Simulation summary

compound, symmetry, system, expt., theory, calculated band gap [eV]
MgIn7La4Pt2Li2, P1, -0.5% biaxial strain in the (001) plane, -, hybrid DFT (HSE06), 0.00
InAsS, C2/m, on the lattice of InSbS, -, HSE06+D3(BJ), 1.13
POF, P21, +2.4% uniaxial strain along [001], -, r2SCAN+D3(BJ), 4.38
SrB6, Pm-3m, -2.25% uniaxial strain along [110], "unstrained SrB6 (cubic hexaboride (CaB6 type), Pm-3m): band gap = 1.0 eV (20 K, ARPES)", DFT (PBEsol), 0.00